First-principles data

formula, space group, system, theory, result, measured
intermetallic YTh₂Pd₂, R3̄, -, "r2SCAN, from the Fermi surface", mean plasma frequency 2.16 eV, -
BaHSCl, C2/m, -, HSE, computed Eg 4.9 eV, -
ScI₃ (scandium iodide), R3̄, -, r2SCAN+rVV10, maximum zone-center phonon frequency without the nonanalytic correction 256 1/cm; wavenumber of the most intense Raman band in the 120–400 cm⁻¹ region 123 1/cm; dS/dΩ of the strongest Raman line within 120–400 cm⁻¹ 1187.4 10⁻⁹ per cm and steradian; total Raman scattering efficiency in the 120–400 cm⁻¹ range (excluding LO modes) 1404.6 10⁻⁹ per cm and steradian; area of the most intense Raman band in the 120–400 cm⁻¹ range as a percentage of the full-spectrum area 54 %, -
alpha-Hg₂MoO₄, -, -, r2SCAN+D4, magnetic moment 0.0 Bohr magnetons per atom, -
YOs₂Si₂ (yttrium osmium silicide), I4/mmm, -, r²SCAN, "r2SCAN square-wire resistivity ρ (w = 8 nm, T = 300 K) 23.4 micro-ohm cm", -
LiBiNb₂O₇ (lithium bismuth niobium oxide), Aem2, -, HSE, volume 14 Å3/atom, -
LaN (lanthanum nitride), R3m, -, "at 0 K, r2SCAN+rVV10", maximum clamped Pockels coefficient r^S 42.13 pm/V; maximum clamped electro-optic figure of merit n³r 1135.6 pm/V; maximum clamped n³r/ε (ε along the applied field) 17.25 pm/V, -
intermetallic Y₂MgPt, Fm3̄m, -, r²SCAN, solar absorptance αs (flat surface) 46 %; localised surface plasmon Q factor (−ε1/ε2) for 633 nm light 0.51; reflectance (633 nm) 46 %; daylight transmittance at a film thickness of 10 nm 62 %, -
intermetallic NiGa₂, Cmcm, -, "a learned potential, which relaxed it where DFT didn't", MLIP-relaxed volume 14.74 Å3/atom; MLIP formation energy of the MLIP-relaxed structure -0.370 eV per atom; MLIP E_hull (MLIP-relaxed structure) 32 meV/atom, -
RbBF4, I41/amd, -, r2SCAN+rVV10, density ρ 2.93 g/cm^3; decomposition energy ΔEd (compound minus competing phases) 50 meV/atom; cohesive energy Ec 5.02 eV per atom, -
CsCl-type YbZn, -, -, r²SCAN, "r2SCAN square-wire resistivity ρ (w = 8 nm, T = 300 K) 22.6 micro-ohm cm", -
1T-TiTe₂, -, -, "r2SCAN+D4, harmonic", "lowest optical phonon frequency ω_opt(Γ) in r2SCAN (< 0 if imaginary) 102 1/cm; highest Γ-point phonon frequency without LO-TO splitting (r2SCAN) 266 1/cm; r2SCAN frequency of the softest cell-doubling mode (imaginary shown as negative) 24 1/cm; most negative phonon frequency with r2SCAN+rVV10 (imaginary shown as negative, 0 if no mode is imaginary) 0 1/cm; max. phonon freq. (r2SCAN) 279 1/cm; mode-averaged phonon frequency ω_avg from the r2SCAN meta-GGA 131 1/cm", -
KSrAs (potassium strontium arsenide), Pnma, -, "r2SCAN+rVV10 with independent particles and r2SCAN+rVV10's gap, at long wavelengths", long-wavelength birefringence in the independent-particle approximation 0.055; index of refraction n(λ → ∞) at the independent-particle level 2.50, -
BaGa₂Te₄ (barium gallium telluride), Cccm, -, r2SCAN+rVV10, magnetic moment 0.0 Bohr magnetons per atom, -
Cs₂Bi₂ZnS₅ (cesium bismuth zinc sulfide), Pnma, -, HSE, computed smallest valence-to-conduction band separation at the same k-point 2.48 eV, -
TaBO₄, I4₁/a, -, r²SCAN, volume 8 Å3/atom, TaBO4 (I41/amd): volume = 8.82 Å³/atom (diffraction)
RaGaGe3H, R3m, -, r²SCAN, density ρ 6.22 g/cm^3; cohesive energy Ec 3.31 eV per atom; electronic DOS g(EF) 0.012 per eV per atom, -
Mg₂W₃O₈ (magnesium tungsten oxide), P6₃mc, -, r²SCAN, density ρ 8.42 g/cm^3; cohesive energy Ec 6.28 eV per atom, -
SnHPO₃, R3, wavelength: 1064, "at 1064 nm, r2SCAN carried to HSE06's gap by Miller's rule", "d_eff (1064 nm, best phase-matching direction) 1.46 pm/V; squared phase-matched non-linear coefficient over refractive index cubed at 1064 nm 0.40 pm²/V²; orientationally averaged second-order non-linear coefficient d for a 1064 nm pump 1.51 pm/V; largest second-harmonic d coefficient for all-parallel polarisations at a fundamental wavelength of 1064 nm 2.06 pm/V", -
Li₃CrO₄ (lithium chromium oxide), Pmn2₁, -, HSE, magnetic moment 0.1 Bohr magnetons per atom, -
Ca₃AsH₃, Pm3̄m, -, "r2SCAN with independent particles and r2SCAN's gap, at long wavelengths", long-wavelength birefringence in the independent-particle approximation 0.000; index of refraction n(λ → ∞) at the independent-particle level 2.08, -
intermetallic CsGa₃, I4̄m2, -, HSE, computed smallest valence-to-conduction band separation at the same k-point 0.72 eV, -
YIrC (yttrium iridium carbide), P4/mmm, -, r2SCAN+rVV10, largest plasma energy ħω_p along any direction 9.80 eV; range of the plasma energy ħω_p over all directions (highest minus lowest) 5.91 eV, -
intermetallic HfPd₅, Cmmm, -, r²SCAN, density ρ 12.64 g/cm^3; decomposition energy ΔEd (compound minus competing phases) -16 meV/atom; cohesive energy Ec 5.12 eV per atom; electronic DOS g(EF) 0.29 per eV per atom, -